Calculated properties

Within MACE-MPA-0 (machine-learned potential), Sr2PbO4 [P21/c] (remark: without LO-TO splitting) is found to have a highest Γ-point phonon frequency of 611 cm^-1.

monoclinic C22H14N2 [P21/c] (under 1.5 GPa pressure) was studied in r2SCAN+D3(BJ) (remark: doubtful: two programs disagree under rVV10), where its unit-cell parameter b equals 5.066 angstrom.

tetragonal LaPtSiSn2 [I4mm] was studied in DFT (r2SCAN), where its B_0 equals 93 GPa.

U3Si [Pm-3m] was studied in DFT (PBEsol), where its volume equals 18.5 Å³ per atom. As measured, it has a volume of 20.52 Å³/atom (diffraction).

Within vdW-DF3-opt2, rhombohedral AuIn4Ni2 [R-3m] is found to have a volume of 19.8 Å³ per atom.

Si3Ge5O16 [P1] (at 6 GPa) was studied in hybrid DFT (HSE06), where its calculated band gap equals 6.16 eV.

Within MS1, trigonal HfPtSe6Sn [P3m1] is found to have a calculated E_g^dir of 1.185 eV.

Ba2SrInO [P4/mmm] was studied in HSEsol, where its B_0 equals 38 GPa.

Within EAM (force field), tetragonal Al5Co [P4/mmm] is found to have a polycrystalline shear modulus in the Voigt-Reuss-Hill approximation of 33.73 GPa, a Young's modulus E in the Hill approximation of 88.98 GPa, an elastic modulus C11 of 142.5 GPa, an elastic modulus C12 of 55.46 GPa, an elastic modulus C13 of 64.97 GPa and an elastic modulus C33 of 94.04 GPa.

cubic Cs2F6NaZn [Fm-3m] (+1% (111) biaxial strain, out-of-plane dimension fixed) was studied in DFT (PBEsol) (remark: doubtful: the average over energy may be far from the value at the Fermi level itself, and can even change the other way), where its D(E) averaged from about 0.2 eV below to about 0.2 eV above E_F equals 0.962 states/eV per atom.

orthorhombic Cu3Mo2Pt6W [Cmmm] (+2% (001) biaxial strain) was studied in HISS, where its calculated band gap equals 0.00 eV.

cubic InNi2 [Fd-3m] was studied in DFT (LDA) (remark: doubtful: it includes the strain energy of another functional's geometry), where its relative total energy (P63/mmc phase taken as zero) equals -7.58 meV per atom.